Simulation summary

| crystal | symmetry | case | experimental value | method | remark | result |
|---|---|---|---|---|---|---|
| CaCs2Se4Zn2 | #12 | - | - | r2SCAN+SOC | - | effective mass of electrons 0.26 m0 |
| BeS2Se2Zn3 | #160 | (11-20) surface plane, 9.5 Å film | - | SG4 | - | ionization energy 5.75 eV |
| Sr3Ca4Zn | P4/mmm | (110) surface, 13.7 Å film | - | DFT (PBEsol) | - | E_surf 0.46 J/m^2 |
| GaLaNPd | #129 | neutral N monovacancy, 32-atom cell, from the pure elements | - | SCAN+rVV10 | doubtful: it includes the strain energy of another functional's geometry | E_form 2.67 eV |
| Cd2MgSTe2 | #44 | (010) surface plane, 19.9 Å film | - | r2SCAN meta-GGA | - | E_surf 0.27 J/m^2 |
| AlO3Sc | #11 | (010) surface plane, 9.7 Å film | - | r2SCAN+rVV10 | - | calculated electronic band gap 4.13 eV |
| Ag2ZnSnS3Te | P1 | As substituting for S (site 2 of 2), 1 in 15 | - | r2SCAN+rVV10 | - | energy of substitution 1.63 eV |
| LiScF4 | I41/a | - | a = 4.981, c = 10.075 Å (powder X-ray diffraction) | HSE06 hybrid DFT | - | lattice parameter a 4.986 Å; lattice constant c 10.09 Å; ρ_calc 3.386 g/cm³; average nearest-neighbor distance 1.907 Å; minimum distance between any two atoms 1.872 Å |
| LaTe4Y3 | #65 | - | - | r2SCAN meta-GGA | - | lattice parameter a 8.862 Å; b lattice parameter 12.50 Å; lattice constant c 4.408 Å |
| ClF2K | #166 | - | - | SCAN+rVV10 | doubtful | hole effective mass (harmonic mean over directions) 3.577 m0 |
| C2CrSc2 | #12 | - | - | HSE03 | - | average DOS within approximately ±0.2 eV of the Fermi level 0.515 states/eV per atom |
| AlCTi3 | #12 | Sb incorporated on the Ti sublattice, 1 in 21 | - | vdW-DF-cx | doubtful: it includes the strain energy of another functional's geometry | energy of substitution 4.08 eV |